Computed values

Within PET-OMat-S (machine-learned potential), HfZrO4 (I-4m2) (at 7.5 GPa) is found to have an average lattice thermal conductivity at 300 K of 10.21 W m⁻¹ K⁻¹, a lattice contribution to the thermal conductivity normal to the c axis at 300 K of 12.83 W m⁻¹ K⁻¹, a lattice thermal conductivity parallel to c (300 K) of 4.980 W m⁻¹ K⁻¹ and an isotopically pure lattice thermal conductivity κ_pure at 300 K, averaged over x, y and z of 10.26 W m⁻¹ K⁻¹.
Within r2SCAN, zinc-blende MgSe (F-43m) is found to have an average lattice thermal conductivity at 300 K of 27.37 W m⁻¹ K⁻¹ and an isotopically pure lattice thermal conductivity κ_pure at 300 K, averaged over x, y and z of 30.38 W m⁻¹ K⁻¹.
Within PET-MAD-S 1.6 (machine-learned potential), GeSi2 (I41/amd) is found to have an average lattice thermal conductivity at 300 K of 66.15 W m⁻¹ K⁻¹, a lattice contribution to the thermal conductivity normal to the c axis at 300 K of 77.00 W m⁻¹ K⁻¹, a lattice thermal conductivity parallel to c (300 K) of 44.45 W m⁻¹ K⁻¹ and an isotopically pure lattice thermal conductivity κ_pure at 300 K, averaged over x, y and z of 77.27 W m⁻¹ K⁻¹.
Cd8S7Se (P3m1) was studied in PET-MAD-S 1.6 (machine-learned potential), where its average lattice thermal conductivity at 300 K equals 6.030 W m⁻¹ K⁻¹, its lattice contribution to the thermal conductivity normal to the c axis at 300 K equals 6.745 W m⁻¹ K⁻¹, its lattice thermal conductivity parallel to c (300 K) equals 4.601 W m⁻¹ K⁻¹ and its isotopically pure lattice thermal conductivity κ_pure at 300 K, averaged over x, y and z equals 6.221 W m⁻¹ K⁻¹.
Within PET-OMat-S (machine-learned potential), lanthanum oxytelluride (I4/mmm) (+0.75% uniaxial deformation along [110]) is found to have an average lattice thermal conductivity at 300 K of 6.526 W m⁻¹ K⁻¹, a lattice contribution to the thermal conductivity normal to the c axis at 300 K of 8.310 W m⁻¹ K⁻¹, a lattice thermal conductivity parallel to c (300 K) of 2.956 W m⁻¹ K⁻¹ and an isotopically pure lattice thermal conductivity κ_pure at 300 K, averaged over x, y and z of 6.710 W m⁻¹ K⁻¹.
ZnPbO3 (R32) was studied in PET-OMAD-S (machine-learned potential), where its average lattice thermal conductivity at 300 K equals 2.991 W m⁻¹ K⁻¹, its lattice contribution to the thermal conductivity normal to the c axis at 300 K equals 2.975 W m⁻¹ K⁻¹, its lattice thermal conductivity parallel to c (300 K) equals 3.023 W m⁻¹ K⁻¹ and its isotopically pure lattice thermal conductivity κ_pure at 300 K, averaged over x, y and z equals 2.998 W m⁻¹ K⁻¹.
Within PET-OMat-S (machine-learned potential), 2H-YCuO2 (P63/mmc) (at 2.5 GPa) is found to have an average lattice thermal conductivity at 300 K of 17.26 W m⁻¹ K⁻¹, a lattice contribution to the thermal conductivity normal to the c axis at 300 K of 15.52 W m⁻¹ K⁻¹, a lattice thermal conductivity parallel to c (300 K) of 20.73 W m⁻¹ K⁻¹ and an isotopically pure lattice thermal conductivity κ_pure at 300 K, averaged over x, y and z of 17.40 W m⁻¹ K⁻¹.
GaInN2 (R-3m) (P = 3 GPa) was studied in r2SCAN, where its average lattice thermal conductivity at 300 K equals 7.961 W m⁻¹ K⁻¹, its lattice contribution to the thermal conductivity normal to the c axis at 300 K equals 7.378 W m⁻¹ K⁻¹, its lattice thermal conductivity parallel to c (300 K) equals 9.129 W m⁻¹ K⁻¹ and its isotopically pure lattice thermal conductivity κ_pure at 300 K, averaged over x, y and z equals 7.982 W m⁻¹ K⁻¹.
Within PET-MAD-S 1.6 (machine-learned potential), Hg4ZnTe5 (R3m) is found to have an average lattice thermal conductivity at 300 K of 0.979 W m⁻¹ K⁻¹, a lattice contribution to the thermal conductivity normal to the c axis at 300 K of 1.046 W m⁻¹ K⁻¹ and an isotopically pure lattice thermal conductivity κ_pure at 300 K, averaged over x, y and z of 0.983 W m⁻¹ K⁻¹.
Within PET-OMat-S (machine-learned potential), rhombohedral Al4C3 (R-3m) (-1% uniaxial strain along [1-100]) is found to have an average lattice thermal conductivity at 300 K of 22.85 W m⁻¹ K⁻¹, a lattice contribution to the thermal conductivity normal to the c axis at 300 K of 24.51 W m⁻¹ K⁻¹, a lattice thermal conductivity parallel to c (300 K) of 19.54 W m⁻¹ K⁻¹ and an isotopically pure lattice thermal conductivity κ_pure at 300 K, averaged over x, y and z of 22.90 W m⁻¹ K⁻¹.
Within PET-OMat-S (machine-learned potential), B4PAs2Sb (Pmm2) ((100)-plane biaxial strain: +0.5%) is found to have an average lattice thermal conductivity at 300 K of 173.3 W m⁻¹ K⁻¹ and an isotopically pure lattice thermal conductivity κ_pure at 300 K, averaged over x, y and z of 199.7 W m⁻¹ K⁻¹.
cadmium telluride (Pnma) was studied in PBEsol, where its average lattice thermal conductivity at 300 K equals 1.096 W m⁻¹ K⁻¹ and its isotopically pure lattice thermal conductivity κ_pure at 300 K, averaged over x, y and z equals 1.101 W m⁻¹ K⁻¹. Experimentally, CdTe (F-43m) has a thermal conductivity of 7.5 W/(m K) (300 K).
delafossite AgInO2 (R-3m) was studied in r2SCAN, where its average lattice thermal conductivity at 300 K equals 21.55 W m⁻¹ K⁻¹ and its isotopically pure lattice thermal conductivity κ_pure at 300 K, averaged over x, y and z equals 21.65 W m⁻¹ K⁻¹.
Within PET-OMat-S+D3(BJ) (machine-learned potential), Zn2CdSSe2 (Imm2) is found to have an average lattice thermal conductivity at 300 K of 8.790 W m⁻¹ K⁻¹ and an isotopically pure lattice thermal conductivity κ_pure at 300 K, averaged over x, y and z of 9.065 W m⁻¹ K⁻¹.
Within r2SCAN, AuCa2P (R3m) (remark: doubtful) is found to have an average lattice thermal conductivity at 300 K of 1.688 W m⁻¹ K⁻¹ and a lattice thermal conductivity parallel to c (300 K) of 1.465 W m⁻¹ K⁻¹.
Within PET-OMAD-S (machine-learned potential), InAl3N4 (P-43m) is found to have an average lattice thermal conductivity at 300 K of 88.22 W m⁻¹ K⁻¹ and an isotopically pure lattice thermal conductivity κ_pure at 300 K, averaged over x, y and z of 88.79 W m⁻¹ K⁻¹.
kesterite Cu2ZnSnSe4 (I-4) (at 6 GPa) was studied in PET-OMAD-S (machine-learned potential), where its average lattice thermal conductivity at 300 K equals 4.477 W m⁻¹ K⁻¹, its lattice contribution to the thermal conductivity normal to the c axis at 300 K equals 4.458 W m⁻¹ K⁻¹, its lattice thermal conductivity parallel to c (300 K) equals 4.515 W m⁻¹ K⁻¹ and its isotopically pure lattice thermal conductivity κ_pure at 300 K, averaged over x, y and z equals 4.540 W m⁻¹ K⁻¹. When Cu2ZnSnSe4 (I-4) at ambient pressure is measured, the thermal conductivity is 3.2 W/(m K) and the thermal conductivity is 3.3 W/(m K) (300 K).
Within r2SCAN, NaCl-type strontium oxide is found to have an average lattice thermal conductivity at 300 K of 14.14 W m⁻¹ K⁻¹ and an isotopically pure lattice thermal conductivity κ_pure at 300 K, averaged over x, y and z of 14.19 W m⁻¹ K⁻¹. As measured, it has a thermal conductivity of 10 W/(m K) (ceramic, 298 K).
wakefieldite (yttrium orthovanadate) was studied in PBEsol, where its average lattice thermal conductivity at 300 K equals 8.579 W m⁻¹ K⁻¹, its lattice contribution to the thermal conductivity normal to the c axis at 300 K equals 7.551 W m⁻¹ K⁻¹, its lattice thermal conductivity parallel to c (300 K) equals 10.63 W m⁻¹ K⁻¹ and its isotopically pure lattice thermal conductivity κ_pure at 300 K, averaged over x, y and z equals 8.586 W m⁻¹ K⁻¹. When YVO4 (I41/amd) is measured, the thermal conductivity is 7 W/(m K) (single crystal, along a, undoped, approximate literature average), the thermal conductivity is 8.9 W/(m K) (in the basal plane, 295 K, quasi-one-dimensional flash method) and the thermal conductivity is 12.1 W/(m K) (along c, 295 K, quasi-one-dimensional flash method).
Within PET-OMat-S (machine-learned potential), InAl2N3 (P-3m1) is found to have an average lattice thermal conductivity at 300 K of 10.09 W m⁻¹ K⁻¹, a lattice contribution to the thermal conductivity normal to the c axis at 300 K of 10.85 W m⁻¹ K⁻¹, a lattice thermal conductivity parallel to c (300 K) of 8.566 W m⁻¹ K⁻¹ and an isotopically pure lattice thermal conductivity κ_pure at 300 K, averaged over x, y and z of 10.10 W m⁻¹ K⁻¹.
Within PET-OMat-S+D3(BJ) (machine-learned potential), SnZn2GeN4 (I-4) (-1% uniaxial deformation along [001]) is found to have an average lattice thermal conductivity at 300 K of 41.59 W m⁻¹ K⁻¹, a lattice contribution to the thermal conductivity normal to the c axis at 300 K of 41.45 W m⁻¹ K⁻¹, a lattice thermal conductivity parallel to c (300 K) of 41.88 W m⁻¹ K⁻¹ and an isotopically pure lattice thermal conductivity κ_pure at 300 K, averaged over x, y and z of 45.21 W m⁻¹ K⁻¹.
Within PET-OMAD-S (machine-learned potential), MgCa3C4N8 (R-3m) is found to have an average lattice thermal conductivity at 300 K of 7.533 W m⁻¹ K⁻¹, a lattice contribution to the thermal conductivity normal to the c axis at 300 K of 7.207 W m⁻¹ K⁻¹, a lattice thermal conductivity parallel to c (300 K) of 8.185 W m⁻¹ K⁻¹ and an isotopically pure lattice thermal conductivity κ_pure at 300 K, averaged over x, y and z of 7.591 W m⁻¹ K⁻¹.
wurtzite boron nitride ((11-20)-plane biaxial strain: -1%) was studied in PET-OMat-S (machine-learned potential), where its average lattice thermal conductivity at 300 K equals 693.8 W m⁻¹ K⁻¹, its lattice contribution to the thermal conductivity normal to the c axis at 300 K equals 712.0 W m⁻¹ K⁻¹, its lattice thermal conductivity parallel to c (300 K) equals 657.4 W m⁻¹ K⁻¹ and its isotopically pure lattice thermal conductivity κ_pure at 300 K, averaged over x, y and z equals 1273 W m⁻¹ K⁻¹. Experimentally, unstrained BN (hexagonal (α-BN), P63/mmc) has a thermal conductivity of 2.9 W/(m K) (along c). Experimentally, unstrained BN (hexagonal, P63/mmc) has a thermal conductivity of 400 W/(m K) (in the basal plane, 298 K, bulk, approximate). Experimentally, unstrained BN (phase not stated) has a thermal conductivity of 60 W/(m K) (ceramic, 298 to 373 K).
Within PET-MAD-S 1.6 (machine-learned potential), B3N2As (I-4m2) is found to have an average lattice thermal conductivity at 300 K of 62.42 W m⁻¹ K⁻¹, a lattice contribution to the thermal conductivity normal to the c axis at 300 K of 76.16 W m⁻¹ K⁻¹ and an isotopically pure lattice thermal conductivity κ_pure at 300 K, averaged over x, y and z of 64.66 W m⁻¹ K⁻¹.